First-principles data

## magnesium boride MgB4 in No. 62, +2.4% biaxial strain parallel to (001)
PET-OMat-S (machine-learned potential) results
strain energy Es: 9.101 meV atom⁻¹
average in-plane stress (σxx + σyy)/2 (tensile > 0): 6.711 GPa

## HfTi2Zn2Al2 in C2/m
SevenNet-0 (machine-learned potential) results
vt (polycrystal): 1.887 km s⁻¹
Debye temperature from elastic constants: 250.0 K

## Hf2AgCuK2Se6 in No. 38, keeping the K2CuAgHf2S6 lattice
DFT-r2SCAN results
⟨dNN⟩: 2.597 Å
Se-site bond distance averaged over the first neighbor shell: 2.590 Å

## titanium indium carbide Ti6In2C in No. 225
PBEsol+DMFT results
largest persistent d-electron local moment in the paramagnet: 0.334 Bohr magnetons
maximum short-time (τ = 0) d-shell moment: 1.651 Bohr magnetons
quasiparticle mass enhancement factor m*/mb: 1.301

## Gd3AsO7 in No. 20, keeping the Gd3NbO7 lattice
DFT-PBEsol results
⟨dNN⟩: 2.057 Å
mean distance between the arsenic site and the 6 closest atoms: 1.904 Å

## tin mercury sulfide SnHg3S4 in No. 215, -1% biaxial strain parallel to (001)
r2SCAN+SOC results
mean atomic volume: 27.5 Å3/atom

## KrF2 in No. 225
DFT-r2SCAN results
density of electronic states g(E) within roughly 0.2 eV on either side of the Fermi level: 3.040 states/eV per atom
Fermi velocity averaged over the Fermi surface: 0.913 10⁵ m/s

## NaHg in Pm-3m
WC results
density of electronic states g(E) within roughly 0.2 eV on either side of the Fermi level: 0.414 states/eV per atom
Fermi velocity averaged over the Fermi surface: 10.60 10⁵ m/s

## chromium gallium nitride Cr2GaN in No. 166
DFT-HSE06 results
net magnetization: 1.45 Bohr magnetons per atom

## Ce2N2Cl5 in No. 65, pressure: 1 GPa
DFT-PBEsol results
remark: doubtful
density of electronic states g(E) within roughly 0.2 eV on either side of the Fermi level: 1.022 states/eV per atom

## cobalt vanadium rhodium selenide CoVRhSe4 in No. 8
DFT-r2SCAN results
mean atomic volume: 18.2 Å3/atom

## cesium silver bismuth bromide Cs2AgBiBr6 in No. 225, +3% biaxial strain parallel to (111)
DFT-PBEsol results
unit cell dimension a: 11.29 Å
density ρ: 4.918 g cm⁻³
⟨dNN⟩: 3.016 Å
minimum distance from Br to its nearest neighbors: 2.786 Å
longest Br–neighbour distance in the first coordination sphere: 2.858 Å
(111) out-of-plane strain: -3.446 %
experiment: unstrained Cs2AgBiBr6 (cubic double perovskite, Fm-3m): a = 11.278 Å (300 K, neutron powder diffraction)

## yttrium germanide YGe2 in No. 191
DFT-r2SCAN results
mean atomic volume: 21.6 Å3/atom

## CaGeO3 wollastonite, (001) plane strained biaxially by +2.4%, remaining dimensions unchanged
DFT-r2SCAN results
strain energy Es: 9.760 meV atom⁻¹
average in-plane stress (σxx + σyy)/2 (tensile > 0): 4.660 GPa

## Al3Ga5Te3Se5 in No. 156
Hartree-Fock results
computed direct gap Eg,dir: 7.183 eV

## B1 ZnO
HSEsol results
me*: 0.22 m_0
experiment: ZnO (P63mc): electron mass 0.27 m_e (mean value)